Crystal  Symmetry  Case  Method  Remark  Result  lab value
cubic Co3Al  Fm-3m  -  EAM (force field)  -  lowest zone-centre optic mode frequency (negative when imaginary) 257.4 cm⁻¹  -
Gd2Ru3Pt  R-3m  -  SevenNet-0 (machine-learned potential)  -  bulk modulus 171 GPa  -
orthorhombic SnGeMo2O8  Imm2  -  MACE-MPA-0 (machine-learned potential)  not the ground state  polycrystalline shear modulus in the Voigt-Reuss-Hill approximation 81.27 GPa; aggregate Young's modulus Y (VRH) 215.0 GPa; highest Gamma-point phonon wavenumber of the calculated cell 713.2 cm⁻¹; ΔE_mix vs. I41md SnMoO4 and I41md GeMoO4 7.477 meV/atom; VRH Poisson's ratio 0.323; polycrystalline P-wave velocity 7.188 km/s  -
tetragonal Pt2AuIn  P4/mmm  -  HSE06  -  lowest zone-centre optic mode frequency (negative when imaginary) 89.31 cm⁻¹  -
cubic Sc4Ni3PtSb4  P-43m  -  PET-OMAD-S (machine-learned potential)  -  bulk modulus 108 GPa  -
triclinic Ba2AsP7  P1  -  PBEsol  -  atomic volume 25.4 Å^3/atom  -
cubic WAgNi4  F-43m  -  PBEsol  -  bulk modulus 244 GPa  -
monoclinic WO3  P2_1/c  -3% uniaxial strain along [100]  B3LYP  doubtful  theoretical min. direct gap 3.365 eV; strain energy 3.044 meV/atom; uniaxial stress σ (positive in tension) -0.666 GPa  unstrained WO3 (P21/c): smallest direct gap = 3.5 eV (direct optical gap, photoelectrochemical)
hexagonal Al4SiC4  P6_3mc  -0.75% biaxial strain in the (0001) plane  HSE06  -  atomic volume 11.0 Å^3/atom  unstrained Al4SiC4 (P63mc): volume = 11.20 Å³/atom (298 K, diffraction)
tetragonal Tl2HgSiSe4  I-42m  -  HSE06  -  theoretical band-gap energy 1.45 eV  -
W2Ag  Fmmm  -  LDA  -  atomic volume 15.6 Å^3/atom  -
Fr4Na4Te3Se  I4mm  -  PBEsol  -  polycrystalline P-wave velocity 2.290 km/s; transverse wave speed cT in a polycrystalline solid 1.234 km/s; Debye temperature (elastic) 121.4 K  -
CdBePH  P3m1  -  WC  -  D(E) averaged from about 0.2 eV below to about 0.2 eV above EF 0.166 states/eV per atom; average band velocity magnitude at EF 4.643 10⁵ m/s  -
trigonal W2Ti2S7Se  P3m1  +3% biaxial strain in the (0001) plane  r2SCAN+D3(BJ)  -  atomic volume 19.8 Å^3/atom  -
tetragonal K2NaAgO2  P-4m2  -  rVV10  -  theoretical band-gap energy 0.54 eV  -
cubic WMo2Cr  F-43m  -2.25% biaxial strain in the (001) plane, other dimensions held  BEEF-vdW  -  lowest zone-centre optic mode frequency (negative when imaginary) 187.8 cm⁻¹  -
orthorhombic InGa2P3  Cmc2_1  +2.4% biaxial strain in the (100) plane  HSE06  -  theoretical band-gap energy 1.68 eV  -
tetragonal B2NP  I-42d  -3.6% biaxial strain in the (001) plane  TASK  -  theoretical min. direct gap 3.411 eV  -
orthorhombic Li3Ti3Ir3SnSi2  Imm2  -  PBEsol  -  lowest zone-centre optic mode frequency (negative when imaginary) 97.54 cm⁻¹  -
rhombohedral Ti2CS  R3m  -  SCAN  -  theoretical band-gap energy 0.00 eV  Ti2CS (MAX phase, P63/mmc): band gap = 0 eV (a metal, no gap)
LaPdSb  F-43m  -  r²SCAN  without LO-TO splitting  highest-frequency Γ mode without LO–TO splitting 143 cm⁻¹  -
tetragonal HfNb2VC4  P4/mmm  -  TM  -  ΔEf -0.68 eV per atom  -
rhombohedral Mo2Cr3Fe  R-3m  -3% uniaxial strain along [11-20]  r²SCAN  -  D(E) averaged from about 0.2 eV below to about 0.2 eV above EF 1.298 states/eV per atom; strain energy 9.980 meV/atom; uniaxial stress σ (positive in tension) -8.776 GPa  -
hexagonal-diamond Ge  P6_3/mmc  -2% uniaxial strain along [1-100]  MACE-MPA-0 (machine-learned potential)  -  lowest zone-centre optic mode frequency (negative when imaginary) 74.04 cm⁻¹  -
alpha-PbO  -  +3% biaxial strain in the (110) plane  optB88-vdW  -  strain energy 8.115 meV/atom; average in-plane stress (tensile positive) 2.221 GPa  -
tetragonal LiYTe2  I4_1/amd  -  PBEsol  -  bulk modulus 41 GPa  -
rhombohedral VB2  R-3m  -0.8% uniaxial strain along [0001]  HSE06  without LO-TO splitting  highest-frequency Γ mode without LO–TO splitting 998 cm⁻¹  -
tetragonal SrAgPt2Sn  I-4m2  -  r²SCAN  -  room-temperature resistivity 18.2 uOhm cm  -
AgNCO  Cmcm  -  vdW-DF2  doubtful: it relaxed to a cell whose proportions differ from the given one's by over 8%  theoretical min. direct gap 2.238 eV  -
trigonal Ga5AlN6  P3m1  -  PBEsol  -  lowest zone-centre optic mode frequency (negative when imaginary) 75.90 cm⁻¹; average high-frequency dielectric constant 5.721; long-wavelength index of refraction (isotropic average) 2.392; birefringence (ne − no) -0.006  -
monoclinic Sn2Ge2Se3Te  Pm  -  rVV10  -  directionally averaged hole effective mass (harmonic mean) 0.333 m₀; polycrystalline shear modulus in the Voigt-Reuss-Hill approximation 14.34 GPa; aggregate Young's modulus Y (VRH) 36.45 GPa; VRH Poisson's ratio 0.271  -
MgLaNS  P4/mmm  -  TASK  doubtful  directionally averaged hole effective mass (harmonic mean) 0.590 m₀  -